* Y3ScO6 (R3, #146), (10-10) biaxial strain, ε = +0.5%: GGA-PBEsol average volume per atom 13.6 A^3/atom
* InAlPSb (R3m, #160): GGA-PBE average volume per atom 22.6 A^3/atom
* rock-salt SnSe (Fm-3m), +1.5% uniaxial strain along [001]: GGA-PBEsol D_calc 6.193 g cm⁻³, average nearest-neighbor distance 2.966 angstrom, shortest Sn nearest-neighbour distance 2.966 angstrom, distance from Sn to its farthest first-shell neighbor 3.013 angstrom, average transverse strain -0.105 % [lab value: unstrained SnSe (Pnma): density = 6.179 g/cm³ (273 K)]
* SrPd2As2 (I4/mmm, #139), +3% biaxial (001) strain at constant perpendicular cell length: r²SCAN (remark: doubtful: the k-mesh, or the interpolation on it, may be too coarse) mean density of states in a window of roughly ±0.2 eV centred on E_F 0.407 states/eV per atom
* GeZnO2 (P3m1): revPBE calculated smallest valence-to-conduction band gap at the same k-point 1.040 eV
* arsenopyrite (FeAsS), (100) biaxial strain, ε = -2%: GGA-PBEsol lattice constant a 5.693 angstrom, b 5.493 angstrom, length of lattice vector c 5.582 angstrom, D_calc 6.666 g cm⁻³, average nearest-neighbor distance 2.200 angstrom, shortest As nearest-neighbour distance 2.315 angstrom [lab value: FeAsS (P21/c): a = 5.761, b = 5.684, c = 5.767 Å (single crystal, 298 K, single-crystal X-ray diffraction, on the paper's own axes); unstrained FeAsS (arsenopyrite, P21/c): density = 6.1 g/cm³ (specific gravity)]
* Sn2Ge2Se3Te (Pm, #6), -0.8% [010] uniaxial strain: GW (G0W0 from PBE) calculated bandgap energy 0.50 eV
* WSi3O8 (Cmmm): GGA-PBE lowest optical-branch frequency at the BZ center (negative for an imaginary mode) 191.1 cm⁻¹
* Sn3Si (P3m1, #156): DFT-LDA (remark: doubtful) mean density of states in a window of roughly ±0.2 eV centred on E_F 0.145 states/eV per atom
* BeAu4S6 (R-3m, #166): GGA-PBE average volume per atom 23.8 A^3/atom
* Pt4GeSi3 (R3m, #160): SevenNet-l3i5 (machine-learned potential) lowest optical-branch frequency at the BZ center (negative for an imaginary mode) -51.07 cm⁻¹
* TiBiAl2O6 (R3): GGA-PBE largest atomic spin magnetic moment 0.743 μ_B
* CaZn3O4 (Amm2, #38), (010) biaxial strain, ε = +1%: DFT-LDA strain energy E_s 1.610 meV/atom, mean in-plane normal stress in the tension-positive convention 1.951 GPa
* CdPTe3 (C2/m, #12), (001) biaxial strain, ε = +2.4%: PBEsol+D3(BJ) (remark: doubtful) average electron effective mass 0.33 m_0
* wurtzite InP (P63mc): GGA-PBE G_H 30.92 GPa, Hill Young's modulus E_H 78.98 GPa, elastic stiffness constant C11 103.8 GPa, elastic stiffness constant C12 41.86 GPa, elastic stiffness constant C13 30.43 GPa [lab value: InP (F-43m): shear modulus = 34.3 GPa (isotropic average of measured elastic constants), Young's modulus = 89 GPa]
* h-ScN (P6_3/mmc, #194): GGA-PBE (remark: doubtful) total (electronic + ionic) dielectric constant 34.9 [lab value: ScN (Fm-3m): static permittivity = 29.5 (film, spectroscopic ellipsometry)]